Computed values

[DSH] hawleyite (CdS): calculated largest gap near E_F = 2.694 eV, calculated HOMO-LUMO energy gap ΔE_HL = 2.694 eV [expt.: band gap 2.5 eV]
[r²SCAN] ordered Ga₀.₇₅Al₀.₂₅N (I-42m, No. 121), neutral nitrogen-site vacancy, simulation box of 32 atoms: calculated largest gap near E_F = 2.293 eV, calculated HOMO-LUMO energy gap ΔE_HL = 0.000 eV [expt.: Ga0.75Al0.25N (alloy): optical gap 4.2 eV (film, nanostructure, 10 K, approximate absorption edge, waveguide layer in GaN quantum dot heterostructure, photoluminescence excitation)]
[HSE06] Pb₃SeTe₂ (P-1, No. 2): calculated largest gap near E_F = 0.925 eV, calculated HOMO-LUMO energy gap ΔE_HL = 0.925 eV
[HSEsol] CoB₂SnO₆ (R-3, No. 148), substitutional antimony on the tin site, substitution level 1/4 (remark: doubtful): calculated largest gap near E_F = 1.472 eV
[r²SCAN] Rb₂TeN₂ (C2/c, No. 15), substitutional silicon on the nitrogen site, substitution level 1/12 (remark: doubtful: the cell isn't fully relaxed): calculated largest gap near E_F = 0.791 eV, calculated HOMO-LUMO energy gap ΔE_HL = 0.791 eV
[HSE06] Zn₄KP₃ (R-3m, No. 166), substitutional arsenic on the phosphorus site (6-fold site), substitution level 1/12: calculated largest gap near E_F = 1.169 eV, calculated HOMO-LUMO energy gap ΔE_HL = 1.169 eV
[r²SCAN+D4] Ag2AlBSe4 (I-4), P substituting for Se, 1 in 16: calculated largest gap near E_F = 1.728 eV, calculated HOMO-LUMO energy gap ΔE_HL = 0.000 eV
[HSE06] ordered Cs₀.₅Rb₀.₅CaBi (P4mm, No. 99): calculated largest gap near E_F = 1.451 eV, calculated HOMO-LUMO energy gap ΔE_HL = 1.451 eV